Computed values

* TiHfSrBaO₆ (space group F-43m, #216), under biaxial strain of -0.8% in the (001) plane: LDA+U computed Eg 2.7 eV
* TaYO₄ (space group P-4m2, #115): LAK computed Eg 3.0 eV; vs experimental value: TaYO4 (phase not stated): optical gap = 5.0 eV (luminescence excitation spectrum)
* AlCdY₃S₇ (space group P6₃, #173), under biaxial strain of +0.75% in the (0001) plane: PBE0@PBE computed Eg 4.0 eV
* W4Ag (space group I4/mmm): SCAN computed Eg 0.0 eV
* Ga₅InP₃As₃ (space group P3m1, #156), at p = 3 GPa: PBEsol computed Eg 0.6 eV
* perovskite MgGeO₃ (space group Pnma, #62), under uniaxial strain of -1.5% in the [001] direction: PBE computed Eg 3.3 eV; vs experimental value: unstrained MgGeO3 (Pbca): optical gap = 5.68 eV (polycrystal, 295 K, diffuse reflectance)
* ordered In₀.₂₅Al₀.₇₅As (space group Amm2, #38): GW (G0W0 from PBE) computed Eg 1.8 eV
* Li2F (space group P-3m1): LDA computed Eg 0.0 eV